Computed values

| Formula | Symmetry | System | Theory | Predicted energy of the 5d–4f luminescence of Ce³⁺ [eV] |
|---|---|---|---|---|
| Y7H2O7F5 | R3 | - | an estimate of Ce³⁺'s light (r²SCAN+U ΔSCF and a learned potential's force constants, scaled to measurement) | 2.29 |
| La12Sc8Al11BO48 | I-4 | site: La1 | an estimate of Ce³⁺'s light (PBEsol ΔSCF and a learned potential's force constants, scaled to measurement) | 1.85 |
| Rb2LiGdH6 | Fm-3m | - | an estimate of Ce³⁺'s light (r²SCAN+U ΔSCF and a learned potential's force constants, scaled to measurement) | 1.95 |
| KBa3CaB3N6 | R-3m | - | an estimate of Ce³⁺'s light (r²SCAN+U ΔSCF and a learned potential's force constants, scaled to measurement) | 2.26 |
| Li2CaMgAl2N4 | P-1 | - | an estimate of Ce³⁺'s light (PBEsol ΔSCF and a learned potential's force constants, scaled to measurement) | 1.63 |
| Sr-åkermanite (Sr2MgSi2O7) | P-421m | - | an estimate of Ce³⁺'s light (r²SCAN+U ΔSCF and a learned potential's force constants, scaled to measurement) | 3.55 |
| Sr3LuScO6 | R-3c | - | an estimate of Ce³⁺'s light (PBEsol ΔSCF and a learned potential's force constants, scaled to measurement) | 1.77 |
| strontium lutetium oxide | Pnma | - | an estimate of Ce³⁺'s light (PBEsol ΔSCF and a learned potential's force constants, scaled to measurement) | 2.40 |
| olivine-type calcium thiosilicate | - | site: Ca1 | an estimate of Ce³⁺'s light (r²SCAN+U ΔSCF and a learned potential's force constants, scaled to measurement) | 2.33 |
| vaterite-type yttrium orthoborate | C2/c | - | an estimate of Ce³⁺'s light (PBEsol ΔSCF and a learned potential's force constants, scaled to measurement) | 3.38 |
| Li3SrCaPN4 | P21 | site: Sr | an estimate of Ce³⁺'s light (r²SCAN+U ΔSCF and a learned potential's force constants, scaled to measurement) | 2.15 |
| LaMgBePN4 | P1 | site: La2 | an estimate of Ce³⁺'s light (PBEsol ΔSCF and a learned potential's force constants, scaled to measurement) | 1.83 |